Computed values

With PBEsol, we obtain for HfMoNb₂ [P4/mmm, No. 123] a calculated E_gap of 0.00 eV.
Calculations on CoPd₅ [Cmmm, No. 65] with HSE06 yield a calculated E_gap of 0.00 eV.
With HSE06, we obtain for In2S [Cmcm] (-3% biaxial strain in the (001) plane) a calculated E_gap of 0.00 eV.
Calculations on AgO₂Rb [Pmmm, No. 47] with HSE06 yield a calculated E_gap of 2.38 eV.
Calculations on AlGaIn₂N₄ [Pm, No. 6] with GW (G₀W₀@HSE06) yield a calculated E_gap of 1.95 eV.
With HSE06, we obtain for CuScS2 [I-42d] (on the lattice of CuInS2) a calculated E_gap of 2.26 eV. When unstrained CuScS2 (P3m1) is measured, the band gap is 1.8 eV (optical absorption).
With LDA, we obtain for delafossite AgInO₂ [R-3m, No. 166] (under uniaxial strain of +2.4% in the [1-100] direction, other dimensions fixed) a calculated E_gap of 0.25 eV. As measured, unstrained AgInO2 (α, delafossite, R-3m) has a band gap of 1.92 eV.
Calculations on AlAs₄BGaIn [Pm, No. 6] with LAK yield a calculated E_gap of 0.36 eV.
With SCAN0, we obtain for As₂Li₄Sr [R-3m, No. 166] (in the Li₄SrP₂ lattice) a calculated E_gap of 2.30 eV.
With HSE06, we obtain for LaOPZn [R-3m, No. 166] (ε_[11-20] = -3%, uniaxial) a calculated E_gap of 1.84 eV. As measured, unstrained LaOPZn (phase not stated) has an optical gap of 1.7 eV (direct allowed; weak absorption tail below 3 eV, assigned with bulk data and calculations, optical absorption).
With optPBE-vdW, we obtain for S₂Se₂TeTi [P-1, No. 2] (remark: doubtful: the gap is so narrow that the bands may be crossed or inverted) a calculated E_gap of 0.14 eV.
Calculations on Al₂As₂Ga₂PSb [P1, No. 1] with HSE06 yield a calculated E_gap of 1.60 eV.
Calculations on ScSeTe [Cm, No. 8] with HSE06 yield a calculated E_gap of 0.00 eV.
Calculations on Cu3Sn [P63/mmc] (+1.5% biaxial strain in the (11-20) plane) with HSE06 yield a calculated E_gap of 0.00 eV. Experimentally, unstrained Cu3Sn (Cmcm) has a band gap of 0 eV (metallic, no gap).
Calculations on AlCdIr₂ [Cmmm, No. 65] with LDA yield a calculated E_gap of 0.00 eV.
With HSE06, we obtain for AgGa₂NaS₄ [I-42m, No. 121] a calculated E_gap of 2.42 eV.